DFT results

monoclinic BiLaO$_4$ (space group C2/c), (001) surface plane, film 6.2 angstroms in thickness; PBEsol; electron affinity χ 4.70 eV
RaCd2P2 (space group I4/mmm); mTASK; computed smallest valence-to-conduction band gap at the same k-point 1.835 eV
orthorhombic CoTa (space group Cmcm); SOGGA; N(E) within ~0.4 eV of E$_F$ 1.138 states/eV per atom
Ti4PtZn, (101) film, about 9 Å thick; HSE06; N(E) within ~0.2 eV of E$_F$ 0.695 states/eV per atom
AlIr₃RuTa₃ (space group I4/mmm); PET-OMat-S (machine-learned potential); mean atomic volume 15.5 A^3/atom
Y2ScAu (space group Imm2), (100) surface, 10.7 Å film; PBEsol; N(E) within ~0.2 eV of E$_F$ 1.208 states/eV per atom
monoclinic Ga$_7$As$_3$Sb$_4$ (space group Cm); HSE06; computed energy gap between occupied and unoccupied states 0.037 eV
orthorhombic ZrSrBa$_5$O$_8$ (space group Immm); SevenNet-l3i5 (machine-learned potential); modulus of rigidity (Hill average) 40.66 GPa; polycrystalline Young's modulus (Hill) 102.7 GPa; highest Γ-point phonon frequency of the simulation cell 525.3 1/cm; ΔH$_{mix}$ relative to Sr$_6$ZrO$_8$ (Fm$\bar{3}$m) and Ba$_6$ZrO$_8$ (Fm$\bar{3}$m) 14.45 meV per atom; Poisson's ratio from the Hill-averaged bulk and shear moduli 0.263; longitudinal sound velocity v$_l$ (polycrystalline) 4.916 km s⁻¹
monoclinic HgCd$_2$Se$_2$Te (space group Cm), (010) surface plane, film 6.6 angstroms in thickness; HISS; electron affinity χ 3.85 eV
CrB-type tantalum monoboride; r2SCAN; mean atomic volume 11.3 A^3/atom [lab value: volume 11.21 Å³/atom (diffraction)]
monoclinic AgPt$_8$Pd$_2$ (space group C2/m); r2SCAN; mean atomic volume 15.4 A^3/atom
tetragonal MnSrBa$_2$S$_4$O$_2$ (space group I4/mmm); vdW-DF (remark: doubtful: it includes the strain energy of another functional's geometry); ΔH$_{mix}$ relative to Ba$_2$SrMnO$_6$ (Fm$\bar{3}$m) and Ba$_2$SrMnS$_6$ (Fm$\bar{3}$m) 1.552 meV per atom